r²SCAN+D3(BJ) run on Na3WO3F3 [#146] finished: formation energy per atom = -2.7 eV per atom
LDA run on Na2CsNbO4 [#121] (remark: doubtful: it includes the strain energy of another functional's geometry) finished: formation energy per atom = -2.4 eV per atom
vdW-DF3-opt1 run on YFCl2 [P63/mmc] finished: formation energy per atom = -3.1 eV per atom
HSE06 run on NiZnGa [#74] finished: formation energy per atom = -0.3 eV per atom
PBEsol run on HgZnSi2P4 [#82] finished: formation energy per atom = -0.2 eV per atom
optB88-vdW run on Zr2SnS6 [#12] (remark: doubtful: it includes the strain energy of another functional's geometry) finished: formation energy per atom = -1.3 eV per atom
r2SCAN run on ZnInGaS4 [#82] finished: formation energy per atom = -0.9 eV per atom
LDA run on TiRh7 [#225] finished: formation energy per atom = -0.4 eV per atom
HSE06 run on Mg2Sn3S3Se2 [#166] finished: formation energy per atom = -0.8 eV per atom
HSE06 run on Ni6InSn [#187] finished: formation energy per atom = -0.1 eV per atom
HSE06 run on Zn3Mg2STe4 [R3m] finished: formation energy per atom = -0.8 eV per atom
PBEsol run on CaNiSi2 [P63/mmc] finished: formation energy per atom = -0.6 eV per atom
r²SCAN+D3(BJ)-ATM run on Cs2KTlF4 [#8] finished: formation energy per atom = -2.6 eV per atom
PBEsol run on CaTlAlS4 [#63] finished: formation energy per atom = -1.0 eV per atom
r²SCAN+SOC run on V5RhSi2 [P-4m2] finished: formation energy per atom = -0.6 eV per atom
HSE06 run on SrNiCuZn [#160] (remark: doubtful: it includes the strain energy of another functional's geometry) finished: formation energy per atom = -0.1 eV per atom
PET-OMat-S (machine-learned potential) run on Ta3TiRh2 [#99] finished: formation energy per atom = -0.4 eV per atom
HSE06 run on Sc2InSb [#166] finished: formation energy per atom = -0.7 eV per atom
MACE-MPA-0 (machine-learned potential) run on Gd3Sc3TeO12 [R3] finished: formation energy per atom = -3.2 eV per atom
rev-vdW-DF2 run on GaBi3SeTe5 [#6] finished: formation energy per atom = -0.3 eV per atom
PET-MAD-S 1.6 (machine-learned potential) run on copper germanium sulfide (Cu2GeS3) [#157] finished: formation energy per atom = -0.3 eV per atom; vs measured: Cu2GeS3 (Cc): formation enthalpy = -213.7 kJ/mol, or -0.3691 eV/atom (298 K, EMF with Cu4RbCl3I2 solid electrolyte)
r²SCAN+D3(BJ) run on Ca2IrNi [#160] finished: formation energy per atom = -0.2 eV per atom
HSE06 run on WCr2O8 [#164] (remark: doubtful: it includes the strain energy of another functional's geometry) finished: formation energy per atom = -1.6 eV per atom
r²SCAN+D3(BJ)-ATM run on In3Ga3Sb2As2P2 [#8] finished: formation energy per atom = -0.3 eV per atom
PET-MAD-S 1.6 (machine-learned potential) run on Ca3ZnAg2 [#123] finished: formation energy per atom = -0.3 eV per atom
rSCAN run on CsRb2I3 [#164] finished: formation energy per atom = -1.8 eV per atom
PET-OMAD-S (machine-learned potential) run on Hf3TiCN3 [#47] finished: formation energy per atom = -1.7 eV per atom
RPA@r²SCAN run on VRuNi2 [P4/mmm] finished: formation energy per atom = -0.2 eV per atom
PBEsol run on YScIn2N4 [#99] finished: formation energy per atom = -0.9 eV per atom
SevenNet-0 (machine-learned potential) run on CuGeAs2 [#122] finished: formation energy per atom = 0.0 eV per atom
MS2 run on Ga3Al2P3As2 [#44] (remark: doubtful: it includes the strain energy of another functional's geometry) finished: formation energy per atom = -0.5 eV per atom
LDA run on ordered Mg0.5Hg0.5O [#166] finished: formation energy per atom = -2.0 eV per atom